DFT results

[PET-MAD-S 1.6 (machine-learned potential)] Mo3 N4 Nb1 (space group C2/m), ε_biax = +1% in the (010) plane: average volume per atom = 10.3 Å³/atom
[HSE06@PBE] In5AlN6 (space group P31m): calculated lowest direct band-gap energy E_dir = 1.213 eV
[SevenNet-0 (machine-learned potential)] ordered Hf0.5Zr0.5WCr (space group Imm2), +1.6% axial strain in the [010] direction: average volume per atom = 17.0 Å³/atom
[MS2] ordered Hf0.5Zr0.5N (space group P-3m1), 12% unlike-species pairs, P-3m1 ordering: N(E) within ~0.4 eV of EF = 0.260 states/eV per atom
[PET-OMat-S (machine-learned potential)] ordered Cu2Cd0.5Mg0.5SnS4 (space group P-42m): average volume per atom = 21.4 Å³/atom
[GGA-PBE] cubic hafnium oxide (space group Fm-3m): ΔE relative to Pbca = 80.69 meV atom⁻¹
[r²SCAN+rVV10] ordered Sn0.5Ge0.5S0.25Se0.75 (space group Pm), ε_biax = -3% in the (001) plane: average volume per atom = 23.8 Å³/atom
[LDA] Ni1 Pd1 Si2 (space group Pmn2_1), ε_biax = +1% in the (010) plane: lattice parameter along the a axis = 3.425 Å, lattice parameter b = 5.283 Å, c-axis lattice parameter = 5.831 Å, density = 6.966 g/cm^3, average distance from each atom to its closest neighbor = 2.328 Å, shortest Pd–neighbor distance in the first coordination shell = 2.319 Å
[PET-OMat-S (machine-learned potential)] Sc1 Si3 (space group Pm-3m): average volume per atom = 15.5 Å³/atom
[GGA-PBEsol] rock-salt TiN (space group Fm-3m), -0.75% uniaxial strain along [111]: N(E) within ~0.2 eV of EF = 0.402 states/eV per atom, average vF = 7.311 10⁵ m/s, strain-induced change in total energy = 0.697 meV atom⁻¹, uniaxial stress (tension positive) = -3.257 GPa
[rVV10] Al4 B4 N7 P1 (space group Pm): lattice parameter along the a axis = 6.902 Å, lattice parameter b = 2.871 Å, c-axis lattice parameter = 9.639 Å, density = 2.535 g/cm^3, average distance from each atom to its closest neighbor = 1.600 Å, conventional unit cell angle β = 106.1 degrees
[GGA-PBEsol] As2O3 (space group P-3m1): density = 5.744 g/cm^3, average distance from each atom to its closest neighbor = 2.128 Å, lattice parameter along the a axis = 3.515 Å, c-axis lattice parameter = 5.346 Å, average nearest-neighbor distance at the 7-coordinate As site = 2.245 Å [measured: As2O3 (arsenolite, Fd-3m): density 3.86 g/cm³ (298 K)]
[HSEsol] ordered ScIn0.5Ga0.5Se3 (space group R3): calculated energy gap = 1.61 eV
[vdW-DF-C09] Ag4 Pb1 Sb2 (space group R-3m): N(E) within ~0.2 eV of EF = 0.233 states/eV per atom
[PBE0@PBE] ordered Ge1.5Si1.5N4 (space group P-6), ε_biax = -1.5% in the (0001) plane: calculated energy gap = 5.65 eV
[r²SCAN] C1 N2 Ta6 (space group C2/m), ε_biax = +2.4% in the (001) plane: lattice parameter along the a axis = 11.42 Å, lattice parameter b = 3.174 Å, c-axis lattice parameter = 7.077 Å, density = 15.01 g/cm^3, average distance from each atom to its closest neighbor = 2.184 Å, shortest Ta–neighbor distance in the first coordination shell = 2.182 Å
[GGA-PBEsol] Cl9 In5 (space group R-3c), ε_biax = -1.2% in the (0001) plane: average volume per atom = 26.4 Å³/atom [measured: unstrained Cl9 In5 (R-3c): volume 28.01 Å³/atom (diffraction)]
[MACE-MPA-0+D3(BJ) (machine-learned potential)] WMoSe4 (space group Pmma), +2% biaxial strain in the (100) plane: strain-induced change in total energy = 11.48 meV atom⁻¹, ⟨σ∥⟩ (tension positive) = 4.357 GPa
[PBEsol+U] Cu3 In2 O6 Sc1 (space group C2/m), +1.5% axial strain in the [010] direction (remark: doubtful): hole conductivity effective mass (directional harmonic mean) = 2.666 m_0
[r²SCAN+D4] Br2 Cu1 F2 Sb1 (space group Pmn2_1): calculated lowest direct band-gap energy E_dir = 1.067 eV
[LDA] Al1 Cd1 Cl1 S2 (space group P2/m), at p = 3 GPa: hole conductivity effective mass (directional harmonic mean) = 0.863 m_0
[rSCAN] CaPd2As2 (space group I4/mmm), on the lattice of BaPd2As2: N(E) within ~0.2 eV of EF = 0.419 states/eV per atom
[vdW-DF-cx] ordered PbS0.5Se0.5, freestanding sheet (remark: doubtful): conduction band minimum below the vacuum level = 3.13 eV
[PBE+D3(BJ)] Re1 S2 Se2 W1 (space group P3m1): ΔEf = -0.50 eV atom⁻¹
[GGA-PBE] Co1 Mn1 (space group R-3m) (remark: doubtful): N(E) within ~0.2 eV of EF = 1.603 states/eV per atom, degree of spin polarisation around EF = -5.00 %, maximum atom-resolved spin moment = 0.299 μ_B
[MACE-MPA-0 (machine-learned potential)] alpha2-trititanium aluminide: ΔEf = -0.29 eV atom⁻¹ [measured: formation enthalpy -96 kJ/mol]
[MACE-MPA-0 (machine-learned potential)] Ca1 O3 Ta1 (space group Pm-3m) (remark: without LO-TO splitting): ω_max(Γ) = 608 1/cm
[GFN1-xTB (tight binding)] Nb (niobium) (space group Im-3m): average volume per atom = 19.1 Å³/atom [measured: volume 18.07 Å³/atom (diffraction)]
[GGA-PBEsol] Al1 Bi2 Fe1 O6 (space group R3) (remark: not the ground state): ΔEf = -1.72 eV atom⁻¹
[GGA-PBE] CuAlTe2 (copper aluminum ditelluride) (space group P3m1), ε_biax = -3% in the (0001) plane: calculated energy gap = 0.00 eV [measured: unstrained CuAlTe2 (chalcopyrite, I-42d): band gap 2.06 eV (300 K)]
[GGA-PBEsol] AuAgSn2 (space group P3m1): average volume per atom = 22.7 Å³/atom
[LDA] Al1 C2 Ta1 Ti2 (space group P6_3/mmc): N(E) within ~0.4 eV of EF = 0.349 states/eV per atom